Computed values

optB86b-vdW gives TaScS4 in #10 a cell volume per atom of 20.8 Å³ per atom. r²SCAN predicts that Dy2CoAs2 in P63/mmc (remark: 4f moments left out) has a net magnetic moment μ of 0.00 μB/atom. r²SCAN gives hexagonal titanium diboride an electrical resistivity at 300 K of 6.7 μΩ cm. In experiments on TiB2 (P6/mmm), the resistivity is 9 μΩ cm (C32 hexagonal). r²SCAN predicts that Nb5Te4 in #87 has a cell volume per atom of 22.2 Å³ per atom. In experiments on Nb5Te4 (I4/m), the volume is 21.63 Å³/atom (diffraction). HSE06 gives rhombohedral GeSe in R3m a calculated direct gap Eg^dir of 0.67 eV. Measurements on GeSe (Pnma) find a smallest direct gap of 1.15 eV (single crystal, room-temperature absorption). GW (G₀W₀@r2SCAN) gives WBa3O5Cl2 in #44 a calculated energy band gap of 5.54 eV. r²SCAN predicts that ZnIr4B3 in #47 has a current spin polarisation (positive for majority spin) of 0.0 %, an ωp,min over all directions of 3.73 eV, a maximum plasma frequency over all directions of 6.40 eV, a resistivity–mean free path product of 12.4 10⁻¹⁶ Ω m², a best-axis resistivity scaling figure of merit ρ0 × λ of 8.8 10⁻¹⁶ Ω m² and a resistivity × electron MFP, worst axis of 28.4 10⁻¹⁶ Ω m². r²SCAN gives Hf3Zr3NiTe2 in P-62m a cell volume per atom of 20.8 Å³ per atom. r²SCAN gives Ru6HfCaB4 in #47 a cell volume per atom of 12.8 Å³ per atom. r²SCAN predicts that CaPbHgF6 in P3m1 has an ε∞ of 2.94, a lowest zone-center optical phonon frequency of 50 cm-1, a highest optical phonon frequency for q → 0 including the nonanalytic term of 434 cm-1 and a reciprocal effective permittivity for polarons (1/ε∞ − 1/ε0) of 0.266. r²SCAN gives Ru2MnP in #225 a cell volume per atom of 12.6 Å³ per atom. r²SCAN predicts that Ti2GeSi3 in #38 has a net magnetic moment μ of 0.00 μB/atom. r²SCAN gives CaCu5-type LaNi5 in P6/mmm a mass per unit volume of 8.56 g/cm3, an energy above the lowest-energy combination of other phases of -33 meV/atom, a cohesive energy of 4.77 eV/atom and a Fermi-level density of states of 0.70 per eV per atom. Experimentally, it has a density of 8.3 g/cm³. r2SCAN+rVV10 gives SnNaTeI in #25 a cell volume per atom of 32.6 Å³ per atom. HSE06 gives ThSrN2 in #166 a calculated energy band gap of 1.87 eV. HSE06 gives scandium(III) telluride in #70 a calculated energy band gap of 0.69 eV. r²SCAN gives cesium tellurite in #147 a calculated EP at the smallest direct gap of 0.25 eV. r²SCAN gives tin(II) monofluorophosphate in #1 a cell volume per atom of 16.9 Å³ per atom. Experimentally, SnPO3F (P21/c) has a volume of 14.88 Å³/atom (diffraction). r²SCAN predicts that CuPSe3 in #162 (remark: the magnetic order is undecided) has a maximum local magnetic moment of 0.06 μ_B, a magnetization of 0.02 T, an unsigned degree of spin polarisation at EF of 1 % and an energy advantage of parallel spin alignment over the best alternative arrangement of 0.3 meV per magnetic atom. r²SCAN gives Cr2NiS4 in #12 an average electron effective mass of 1.63 m₀. PBE, for the best-conducting or the mean polarisation predicts that ScTl2Se2 in #166 (wavelength: 633, thickness: 10) has a lowest plasmon energy for the most conductive or the average polarisation of 13.49 eV. r²SCAN predicts that MgPo6Te2 in #129 has an intermediate-to-maximum principal plasma frequency ratio of 1. Slack's formula on r2SCAN's elastic constants predicts that Ce2N2S in #164 has a lattice thermal conductivity at 300 K from the Slack model of 14.6 W m-1 K-1. HSE06 predicts that Hg2WO8Te2 in #15 has a low-frequency dielectric constant of 13.7.